Calculated properties

With HSE06+BSE, we obtain for GaNbO4 in #82 (in the unit cell of GaVO4) a binding energy of the first direct exciton of 2.240 eV, an excitation energy of the lowest-lying bright excitonic state of 4.655 eV and a refractive index at 589 nm including excitonic effects of 1.749. Calculations on Ag3PS4 in Pmn21 (+1% biaxial strain in the (100) plane, other dimensions held) with evGW0@r2SCAN yield a calculated band gap of 2.1 eV. In the lab, unstrained Ag3PS4 (Pmn21) shows an optical gap of 2.43 eV (at room temperature, by diffuse reflectance). Calculations on AlSeI in C2/m with rVV10 yield a calculated E_g^dir of 1.654 eV. Calculations on YScIn2N4 in P4mm (+1% biaxial strain in the (001) plane) with HSE06 (remark: doubtful: two programs disagree under PBEsol) yield a frequency of the lowest Γ-point optical mode (negative values denote imaginary frequencies) of 96.83 cm-1.